HSE predicts that OsAl2 (Pnma) has a volume per atom of 13.9 Å³/atom. GGA-PBEsol gives Nb4Ru2Co3Pt3 (R-3m, No. 166) (2 + 2 superlattice) a calculated density of 12.62 g cm⁻³, a ⟨dNN⟩ of 2.568 angstrom, a unit-cell edge length a of 4.994 angstrom, a unit-cell edge length c of 48.84 angstrom, a mean Co–neighbor distance (6 nearest neighbors) of 2.460 angstrom and a mean Pt–neighbor distance (6 nearest neighbors) of 2.533 angstrom. HSE gives cubic BAs (F-43m) a volume per atom of 13.6 Å³/atom. As measured, it has a volume of 13.63 Å³/atom (diffraction). r²SCAN predicts that TaNbPd2 (Pmma) (1 + 1 superlattice) has a volume per atom of 16.5 Å³/atom. MACE-MPA-0 (machine-learned potential) gives Y2InGaC2O2 (P3m1) (1 + 1 superlattice) an enthalpy of formation of -1.27 eV/atom. GGA-PBEsol gives Pt3Rh3Mg4In2 (Pmma, No. 51) (2 + 2 superlattice) a θD from elastic constants of 320.4 K. PBEsol+SOC gives HoCsS2 (R-3m, No. 166) (remark: not the ground state) a largest local spin magnetic moment μ_spin of 3.653 Bohr magnetons and a magnitude of the largest atomic orbital magnetic moment of 3.302 Bohr magnetons. GGA-PBEsol predicts that ordered Sr0.5Ca0.5GeO3 (Pmma, No. 51) (2 + 2 superlattice) has a CBM effective mass of 0.17 m_0. HSE gives Mg2PtCu3 (R-3m) an electronic DOS in a window of about ±0.4 eV centered on the Fermi energy of 0.199 states/eV per atom. GW (G₀W₀@r2SCAN) gives SnO (Pbcm) a computed Eg of 2.38 eV. As measured, SnO (P4/nmm) has a band gap of 0.7 eV. SCAN gives full-Heusler Fe2TiGe (remark: doubtful: it includes the strain energy of another functional's geometry) an enthalpy of formation of -0.45 eV/atom. r2SCAN+SOC gives MoPt2 (I4/mmm, No. 139) a volume per atom of 15.2 Å³/atom. As measured, MoPt2 (Immm) has a volume of 14.77 Å³/atom (diffraction). r²SCAN predicts that RhPb2 (Cmce, No. 64) has an electronic DOS in a window of about ±0.4 eV centered on the Fermi energy of 0.471 states/eV per atom. GGA-PBEsol predicts that PdPtTe2 (P-3m1, No. 164) (3 + 3 superlattice) (remark: doubtful: the k-mesh, or the interpolation on it, may be too coarse) has an electronic DOS in a window of about ±0.4 eV centered on the Fermi energy of 0.540 states/eV per atom. PET-MAD-S 1.6 (machine-learned potential) predicts that InAl2NAs2 (P3m1, No. 156) has a volume per atom of 20.1 Å³/atom. r²SCAN gives CuBSeS (P-4, No. 81) (2 + 2 superlattice) a CBM effective mass of 0.48 m_0.